spinel cadmium indate | r2SCAN+U | calculated band gap 1.57 eV
double perovskite Cs2NaSbCl6 (space group Fm-3m) | GGA-PBE | calculated band gap 3.06 eV
tetragonal Ra2MgF6 (space group No. 139) | an optimally tuned hybrid with spin-orbit coupling | calculated band gap 11.05 eV
rhombohedral Tl2Mg(CO3)2 (space group No. 148) | HSE | calculated band gap 3.58 eV
Cs2ReCl6 (space group Fm-3m) | HSE | calculated band gap 2.96 eV
tetragonal CsSrBi (space group No. 129) | HSE | calculated band gap 1.32 eV
orthorhombic indium oxychloride (InOCl) (space group No. 59) | HSE | calculated band gap 3.83 eV
rhombohedral barium hexathiohypodiphosphate (Ba2P2S6) (space group No. 166) | DD-r2SCANH with spin-orbit coupling | calculated band gap 3.74 eV; vs measured: Ba2P2S6 (P21/c): band gap = 4.3 eV (powder, 295 K, UV-vis diffuse reflectance)
monoclinic CaDyScSe4 (space group No. 10) | HSE (remark: 4f levels left out) | calculated band gap 1.78 eV
Sr2Ir2Sn (space group C2/c) | HSE | calculated band gap 0.00 eV
hexagonal Pt3Pb4Bi (space group No. 194) | r²SCAN | calculated band gap 0.00 eV
orthorhombic ordered PdI2.5Br0.5 (space group No. 43) | HSE | calculated band gap 0.38 eV
K4BaI5 (space group P4/nmm) | r²SCAN | calculated band gap 0.00 eV
rhombohedral InAlSe3 (space group No. 160) | r2SCAN+rVV10 | calculated band gap 1.51 eV
ThRuTe (space group F-43m) | r²SCAN | calculated band gap 0.39 eV
tetragonal potassium tetrafluoroaluminate (KAlF4) (space group No. 88) | GGA-PBE | calculated band gap 6.98 eV